Simulation summary

ordered K0.8Na0.2Cl in R-3m, rhombohedral, -1.2% (0001) biaxial strain / r2SCAN / computed smallest direct gap 5.689 eV
ordered Ga0.5Al0.5Sb in R3m, rhombohedral / HSE06@PBE / computed smallest direct gap 0.643 eV
GeSi5C6 in P3m1, trigonal / HSE06@PBE / computed smallest direct gap 4.131 eV
beta-gallium selenide in P63/mmc, hexagonal, -1.2% (0001) biaxial strain / HSE06 / computed smallest direct gap 2.019 eV [measured: unstrained GaSe (P63/mmc): smallest direct gap = 1.97 eV (powder, diffuse reflectance)]
alpha-cesium lead iodide in Pm-3m, cubic / GW (G0W0 from PBE) / computed smallest direct gap 2.179 eV
strontium hydride fluoride in F-43m, cubic / PBE0 / computed smallest direct gap 6.997 eV
6H-zinc sulfide, +1.6% (0001) biaxial strain / PBE / computed smallest direct gap 2.086 eV [measured: unstrained ZnS (6H, P63mc): band gap = 3.84 eV]
Na3H6TaO7 in R3, rhombohedral, (0001) in-plane biaxial strain of +2.4%, no out-of-plane cell relaxation / LDA / computed smallest direct gap 4.248 eV
rock-salt SrSe in Fm-3m / HSE06+D3(BJ) / computed smallest direct gap 3.771 eV [measured: smallest direct gap = 4.47 eV (NaCl type, single crystal, 2 K, direct gap at X point)]
CdZn5O6 in P3m1, trigonal, P = 8 GPa / LDA (remark: doubtful: the gap is so narrow that the bands may be crossed or inverted) / computed smallest direct gap 0.118 eV
ordered WS1.5Se0.5 in Cm, monoclinic, -1% (100) biaxial strain / PBE0 / computed smallest direct gap 2.659 eV
ordered W0.5Mo0.5S1.25Se0.75 in Cm, monoclinic, sheared by +6.75% between the [001] and [010] axes / HSE06@PBE / computed smallest direct gap 1.839 eV
YSc2In2N5 in Imm2, orthorhombic, -0.5% uniaxial deformation along [100] / LDA / computed smallest direct gap 0.842 eV
HfWO5 in I4mm, tetragonal, P = 3 GPa / HSE06@PBE / computed smallest direct gap 3.340 eV
tungsten ditelluride, sheet / RPBE / computed smallest direct gap 0.992 eV
ordered AlSe0.5S0.5, sheet, -2% in-plane biaxial strain / PBE / computed smallest direct gap 2.735 eV